Experimentally, unstrained TiPt (Pm-3m) has a volume of 16.26 Å³/atom (diffraction). According to PET-MAD-S 1.6 (machine-learned potential), alpha-TiPt (under biaxial strain of -2% in the (100) plane) has an atomic volume of 15 Å3/atom.
At the r2SCAN level, GdCdAsO [P4/nmm] (-1.6% biaxial strain in the (001) plane) shows an atomic volume of 19 Å3/atom.
According to HSE06, LiMgLa2Ru2Si4 [C222, no. 21] has an atomic volume of 18 Å3/atom.
According to rVV10, C5H4N2Se2 [P2_1/m, no. 11] (under biaxial strain of +2% in the (010) plane) (remark: doubtful: the cells may be in different spin or electronic states, so their differences needn't come from the stated change) has an atomic volume of 12 Å3/atom.